Q: What does DFT (r2SCAN) give for a (001)-oriented slab of Ge6Ta2Ti (thickness ≈ 14 Å, indexed as {0001} in the underlying hexagonal cell, Nb substituted for the outermost Ta)?
A: The vacuum work function is 4.17 eV.

Task: estimate the r²SCANh result for BaO6PbZr2 (R3) (remark: doubtful: it includes the strain energy of another functional's geometry).
Answer: enthalpy of mixing ΔH_mix from the R-3 end members PbZrO3 and BaZrO3 3.793 meV per atom

Task: estimate the r²SCAN+D3(BJ) result for a sheet of Re2SeTe3 (P-1) (1 layer).
Answer: enthalpy of formation -0.12 eV atom⁻¹

Task: estimate the SOGGA result for NO2Zr6 (Pnnm).
Answer: DOS near E_F (about ±0.4 eV) 0.603 states/eV per atom

Q: What does N12 give for V5Re6Si (Cmmm)?
A: The volume is 13.4 Å³ per atom.

Experiment gives CoPt (P4/mmm) an ordered moment of 1.7 μB (powder, for Co, neutron diffraction).
Task: estimate the r²SCAN+rVV10 result for CoPt (R3m).
Answer: DOS near E_F (about ±0.2 eV) 0.875 states/eV per atom, electron spin polarization in an energy window around E_F -52.00 % and largest local magnetic moment (spin contribution) 2.137 Bohr magnetons

Q: What does DFT (r2SCAN) give for the (001) surface of TiNb2 (I4/mmm) (9.6 Å film)?
A: The γ_surf is 2.48 J m-2.

Q: What does hybrid DFT (HSE06) give for the (110) surface of TiAgZnIn (P4mm) (6.3 Å film)?
A: The vacuum work function is 4.09 eV.

Task: estimate the DFT (PBEsol) result for Ca5NbO6 (C2/m).
Answer: DOS near E_F (about ±0.4 eV) 0.473 states/eV per atom

Task: estimate the DFT (r2SCAN) result for CGa2Ti6 (111) (Fm-3m) (thickness t = 14.0 Å) (remark: doubtful: it includes the strain energy of another functional's geometry).
Answer: γ_surf 1.82 J m-2

Task: estimate the HSE12s+SOC result for BGaNP (11-20) (P3m1) (thickness t = 4.8 Å).
Answer: electron affinity (EA) 3.88 eV

Task: estimate the MACE-MPA-0 (machine-learned potential) result for Ag6O8SSi (I41/amd).
Answer: enthalpy of formation -1.08 eV atom⁻¹

Q: What does PET-MAD-S 1.6+D3(BJ) (machine-learned potential) give for Hf2S5Se3Sn2 (Pm)?
A: The bulk modulus is 34 GPa.

Q: What does DFT (PBEsol) give for plutonium oxychloride (100) (P4/nmm) (thickness t = 7.9 Å) (remark: doubtful)?
A: The DOS near E_F (about ±0.2 eV) is 1.943 states/eV per atom and the electron spin polarization in an energy window around E_F is 100 %.

Task: estimate the r²SCAN+SOC result for the (110) surface of Sr6GeN2 (C2/m) (9.5 Å film).
Answer: vacuum work function 2.46 eV

Q: What does DFT (r2SCAN) give for the O(N) defect (site 2 of 4) in HfN8Ti7 (C2/m) (with 6.25% oxygen)?
A: The DOS near E_F (about ±0.4 eV) is 0.406 states/eV per atom.

Q: What does SOGGA give for the (110) surface of Al2GeSe (I-42d) (6.1 Å film) (remark: doubtful)?
A: The vacuum work function is 4.88 eV.

Task: estimate the rev-vdW-DF2 result for LaPtSi2 (Cmcm) (remark: doubtful: it includes the strain energy of another functional's geometry).
Answer: enthalpy of formation -1.04 eV atom⁻¹

Task: estimate the DFT (r2SCAN) result for MgPbSe2 (100) (C2/m) (thickness t = 16.2 Å).
Answer: γ_surf 0.60 J m-2

Q: What does hybrid DFT (HSE06) give for EuKO3Pd (100) (C2/m) (thickness t = 12.6 Å)?
A: The largest local magnetic moment (spin contribution) is 6.020 Bohr magnetons.

Q: What does HSEsol give for N substituting for S (4-fold site) in SnS (Amm2) (1 in 12)?
A: The DOS near E_F (about ±0.4 eV) is 0.136 states/eV per atom.

Q: What does DFT (r2SCAN) give for AuCoS2 (R-3m)?
A: The enthalpy of formation is -0.46 eV atom⁻¹.

Task: estimate the MS-PBEl result for the Ti(Bi) defect in BiLuO3 (Pnma) (with 25% titanium).
Answer: M_tot per cell 1 Bohr magnetons and largest local magnetic moment (spin contribution) 0.356 Bohr magnetons

Q: What does r²SCAN+D3(BJ) give for the (100) surface of Y2CuSe (Cmcm) (11.6 Å film)?
A: The vacuum work function is 2.80 eV.

Task: estimate the DFT (LDA) result for HfGaAl (P4/nmm).
Answer: volume 16.6 Å³ per atom

Q: What does N12 give for Sc4C2Bi (R-3m)?
A: The DOS near E_F (about ±0.4 eV) is 0.611 states/eV per atom.

Task: estimate the DFT (PBEsol) result for the (10-10) surface of NbCu2 (P6/mmm) (11.0 Å film).
Answer: DOS near E_F (about ±0.2 eV) 0.692 states/eV per atom

Q: What does hybrid DFT (HSE06) give for AuCa2Pt (110) (P4/mmm) (thickness t = 5.0 Å) (remark: doubtful)?
A: The DOS near E_F (about ±0.2 eV) is 0.339 states/eV per atom.

Q: What does r²SCAN+SOC give for RhRu4Sc5 (110) (P4/mmm) (thickness t = 4.5 Å)?
A: The DOS near E_F (about ±0.2 eV) is 0.738 states/eV per atom.

Q: What does TM give for the Ga(Pt) defect (site 1 of 2) in Cu3Pt4 (I4/mmm) (site fraction 1/20)?
A: The DOS near E_F (about ±0.4 eV) is 0.831 states/eV per atom.

Q: What does DFT (r2SCAN) give for Pd substituting for Ni in Na2NiH4 (I4/mmm) (1 in 9)?
A: The DOS near E_F (about ±0.4 eV) is 0.150 states/eV per atom.

Q: What does DFT (PBEsol) give for Ti substituting for Ba in BaSi2 (P4332) (1 in 8)?
A: The theoretical highest occupied to lowest unoccupied eigenvalue gap is 0.000 eV.